Computed values

compound; space group; theory; ΔH_f [eV atom⁻¹]; measured
KAuCl3; C2/m; r2SCAN+rVV10; -1.23; -
KZn(CO3)F; P-6c2; r2SCAN; -2.01; -
vanadium disilicide; Fddd; r2SCAN; -0.44; VSi2 (hexagonal, P6222): formation enthalpy -125.6 kJ/mol
RbWN2; Fd-3m; PBEsol; -0.47; -
CsTiBO4; Imm2; r2SCAN; -2.78; -
NbZnAl2; I-4m2; r2SCAN; -0.31; -
lautite (CuAsS); -; HSE06; -0.26; formation enthalpy -0.2215 eV/atom (298 K, EMF with Cu+ solid electrolyte)
CuAlGeSiAs4; I-4; r2SCAN; -0.22; -
Y2Th2SbAs3; R-3m; r2SCAN; -1.59; -
rubidium hydride; P63/mmc; r2SCAN; -0.21; RbH (rock-salt, Fm-3m): formation enthalpy -12 kcal/mol, or -0.26 eV/atom (298 K)
Fe7Ir; Im-3m; r2SCAN; -0.10; -
ThRuP; I41md; r2SCAN; -1.14; -
NbO2(ClO2); P21; r2SCAN+rVV10; -1.54; -
spinel Lu2MgSe4; -; r2SCAN+rVV10; -1.92; -
AgBiF4; P4/mmm; r2SCAN; -2.12; -
ScTc3C; Pm-3m; r2SCAN; -0.11; -
CoCr2N3; P3m1; r2SCAN; -0.39; -
AgAsSe2; R-3m; HSE06; -0.07; AgAsSe2 (phase not stated): formation enthalpy -54.4 kJ/mol (298 K, EMF)
Na4Ga7N6; P3m1; r2SCAN; -0.39; -
Li3NbO4; Pmn21; HSE06; -2.50; -
Na2Li2MgP2; R-3m; r2SCAN+rVV10; -0.63; -
AuCu3-type YbIn3; -; r2SCAN; -0.48; -
ScRh2B2C; I4/mmm; r2SCAN; -0.53; -
KCu4As2; R-3m; r2SCAN; -0.23; -